Computed values

GGA-PBE gives TiReTe₄ (space group P6̄m2) (at 3 GPa) (remark: doubtful) a total DOS at the Fermi energy of 0.727 states/eV per atom.

GGA-PBEsol predicts that Sn3SiO8 (space group Immm) (+1.5% biaxial strain in the (001) plane) has an electron band mass of 0.20 m0.

optB88-vdW gives YNbSe4 (space group P-6m2) (remark: without LO-TO splitting) a maximum zone-center phonon frequency (no LO-TO splitting) of 243 cm-1.

r²SCAN predicts that Mn₆FeNi (space group Pm3̄) (remark: doubtful) has a longitudinal wave velocity of the polycrystalline aggregate of 6.980 km/s, a transverse elastic wave velocity in the polycrystal of 3.312 km/s and a θD from elastic constants of 508.5 K.

PBE+D3 gives Zn₃P₂ (space group Pn3̄m) (on the lattice of Zn3As2) (remark: doubtful) a near-Fermi-level density of states (DOS, window half-width ≈ 0.2 eV) of 0.148 states/eV per atom.

HSE06@PBE predicts that CdZn3O4 (space group P3m1) has a computed minimum direct energy gap of 1.649 eV. Measurements on CdZn3O4 (alloy, P63mc) find a band gap of 2.46 eV (film, near-band-edge luminescence).

GGA-PBEsol gives an ultrathin sheet of BN (+0.75% biaxial strain in its plane) a mean NN distance of 1.456 Å, a separation of the outermost nuclei along the surface normal of 0.000 Å, a shortest B–neighbor distance in the first coordination shell of 1.456 Å and a largest B–ligand distance in the first coordination shell of 1.456 Å.

GW (G0W0@PBE) gives hexagonal La2O3 (space group P-3m1) a computed electronic band gap of 5.4 eV. As measured, La2O3 (P-3m1) has a band gap of 6.0 eV (approximate).

LAK predicts that TiMo₇ (space group P2/m) has a near-Fermi-level density of states (DOS, window half-width ≈ 0.2 eV) of 0.504 states/eV per atom.

rSCAN gives La₂NiZnO₆ (space group R3̄) (+3% uniaxial strain along [0001]) a computed electronic band gap of 1.2 eV.

SevenNet-l3i5 (machine-learned potential) gives MnFePtNi (space group Pmmm) (+6.75% shear strain between [100] and [010]) a total energy per atom referenced to zero strain of 11.20 meV/atom and a shear stress τ of 4.364 GPa.

LDA gives fcc Cu a mean atomic volume of 11 A^3/atom. In the lab, Cu (Fm-3m) shows a volume of 11.79 Å³/atom (293 K, diffraction).

HSE06 predicts that TiSiO₄ (space group P2) has a computed electronic band gap of 5.8 eV.

LDA predicts that GaBNP (space group P6̄m2) (on the lattice of AlBNP) has a computed minimum direct energy gap of 0.853 eV.

HSE06@PBE gives Mo4Se5S3 (space group Cm) (-0.5% uniaxial strain along [010]) a computed electronic band gap of 1.3 eV.

PBE+D3(BJ) gives Sr₃Fe₂O₅Br₂ (space group I4/mmm) (+2.25% uniaxial strain along [001], other dimensions held) a computed electronic band gap of 0.0 eV.

AM05 predicts that an ultrathin sheet of VSeTe (-1% biaxial strain in its plane) has a net magnetization of 0.3 μB/atom.

PBE+D3 predicts that InSb (space group F4̄3m) (on the lattice of GaSb) (remark: without LO-TO splitting) has a maximum zone-center phonon frequency (no LO-TO splitting) of 217 cm-1. When unstrained InSb (zinc blende, F-43m) is measured, the highest zone-centre phonon is 180 cm⁻¹ (Raman spectroscopy).

GGA-PBEsol gives Na₂CO₃ (space group C2/m) (+3% uniaxial strain along [001]) a lattice parameter a of 8.797 Å, a length of lattice vector b of 5.262 Å, a unit-cell edge length c of 6.194 Å, a ρ_calc of 2.516 g/cm^3, a mean NN distance of 1.679 Å and a shortest C–neighbor distance in the first coordination shell of 1.296 Å. In experiments on Na2CO3 (C2/m), a = 8.92, b = 5.245, c = 6.05 Å (single crystal, 295 K, single-crystal X-ray diffraction, on the paper's own axes). In experiments on unstrained Na2CO3 (C2/m), the density is 2.53 g/cm³ (293 to 298 K).

GGA-PBE predicts that rocksalt ZnO (space group Fm3̄m) (-2% biaxial strain in the (111) plane) has a lowest ω_opt(Γ) (< 0 if imaginary) of 229.6 cm-1 and a one-third of the trace of the high-frequency dielectric tensor of 5.433. In experiments on unstrained ZnO (P63mc), the electronic permittivity is 3.73.

GGA-PBE predicts that ordered In₀.₅Al₀.₅As₀.₅P₀.₅ (space group Pmm2) has a mean atomic volume of 25 A^3/atom.

PBE+D3(BJ) gives VNbSe4 (space group P-6m2) (+1.6% biaxial strain in the (0001) plane) a mean atomic volume of 21 A^3/atom.

rigid-ion Morse (force field) gives ordered Mg₀.₅Zn₀.₅O (space group Pmn2₁) (-0.5% biaxial strain in the (001) plane) a total energy per atom referenced to zero strain of 0.128 meV/atom and a mean in-plane stress σ∥ (positive = tensile) of -0.323 GPa.

GGA-PBE predicts that rhombohedral CsGeCl₃ (+1.5% uniaxial strain along [1-100]) has a unit-cell edge length c of 9.667 Å, a ρ_calc of 3.061 g/cm^3, a mean NN distance of 2.700 Å, a shortest Cs–neighbor distance in the first coordination shell of 3.869 Å, a largest Cs–ligand distance in the first coordination shell of 3.973 Å and a mean transverse strain ε_trans of -0.425 %. Experimentally, unstrained CsGeCl3 (hexagonal) has a density of 3.15 g/cm³ (298 K).

GGA-PBE predicts that an ultrathin sheet of InCr₂FeO₄F₄ (remark: not the ground state; doubtful) has a work function Φ of 6.1 eV.

vdW-DF-cx gives GeZrO₄ (space group P4̄m2) (on the lattice of HfZrO4) a computed minimum direct energy gap of 0.284 eV.

GGA-PBE predicts that SiSe₂ (space group I4̄2d) (on the lattice of SiS2) has a lowest ω_opt(Γ) (< 0 if imaginary) of 80.60 cm-1.

r²SCAN+rVV10 gives an ultrathin sheet of W₂TaS₅Se (remark: doubtful) a work function Φ of 5.6 eV.

GGA-PBEsol gives CdGaSe₂Br (space group P2/m) a mean atomic volume of 26 A^3/atom.

r²SCAN+D3(BJ)-ATM predicts that Nb3Mo3C2N4 (space group P-3m1) has an E_form of -0.5 eV atom⁻¹.

MACE-MPA-0 (machine-learned potential) predicts that FeCoCu (space group P3m1) has an E_form of 0.1 eV atom⁻¹.

GGA-PBEsol gives HfSeN₂S (space group I4̄m2) a lattice parameter a of 3.605 Å, a unit-cell edge length c of 11.85 Å, a ρ_calc of 6.851 g/cm^3 and a mean NN distance of 2.101 Å.